Computed values

Task: estimate the hybrid DFT (HSE06) result for dhcp palladium (uniaxial [11-20] strain of +0.8%).
Answer: calculated band gap 0.0 eV
In the lab, unstrained Pd (phase not stated) shows a band gap of 0 eV (a metal, no gap).

Q: What does r2SCAN0+SOC give for Cd2HgSTe2 (Cm)?
A: The calculated band gap is 1.5 eV.

Q: What does r2SCAN+SOC give for CaZn2GaAl (I-4m2)?
A: The calculated band gap is 0.0 eV.

Q: What does GW (G0W0 from HSE06) give for scheelite-type BaMoO4 (I41/a)?
A: The calculated band gap is 6.8 eV.
In the lab, it shows an optical gap of 4.3 eV (scheelite, powder, solid-state synthesis at 900 C, crystallite size 154 nm, UV-Vis absorption).

Q: What does hybrid DFT (HSE06) give for LaIr5Al2 (I4/mmm)?
A: The calculated band gap is 0.0 eV.

Task: estimate the hybrid DFT (HSE06) result for TaRuFe4 (F-43m).
Answer: calculated band gap 0.0 eV

Q: What does BEEF-vdW give for ordered HfS0.5SeTe0.5 (P3m1) (uniaxial [11-20] strain of +1.5%)?
A: The calculated band gap is 0.0 eV.

Task: estimate the hybrid DFT (HSE06) result for Zr4Al3 (P6/mmm).
Answer: calculated band gap 0.0 eV
Measurements on Zr4Al3 (P6/mmm) find a band gap of 0 eV (metallic, no gap).

Task: estimate the r2SCAN+SOC result for YAlSi (I4_1md).
Answer: calculated band gap 0.0 eV

Task: estimate the HSE06+D3 result for HgO (P3221) (+1.6% uniaxial strain along [0001]) (remark: doubtful: two programs disagree under rVV10).
Answer: calculated band gap 2.7 eV
As measured, unstrained HgO (Pnma) has a band gap of 2.19 eV (powder, photoconductivity).

Task: estimate the HISS result for chlorine (Cl) (Cmce) (under 8 GPa).
Answer: calculated band gap 4.8 eV

Q: What does MN12-SX give for KBa2BiO5 (Immm) (under biaxial strain of -3% in the (010) plane)?
A: The calculated band gap is 3.3 eV.

Q: What does DFT (r2SCAN) give for manganese metastannate (MnSnO3) (R-3) (with the lattice vectors of MgSnO3)?
A: The calculated band gap is 0.7 eV.

Task: estimate the hybrid DFT (HSE06) result for AgCu2SbTe4 (I-42m) (with the lattice vectors of AgCu2AsTe4) (remark: doubtful).
Answer: calculated band gap 0.3 eV

Task: estimate the DFT-PBEsol result for CdZn2TeSe2 (Cm).
Answer: calculated band gap 0.8 eV

Q: What does rVV10 give for NbMo2Se2Te4 (P3m1) (under biaxial strain of -3% in the (0001) plane)?
A: The calculated band gap is 0.0 eV.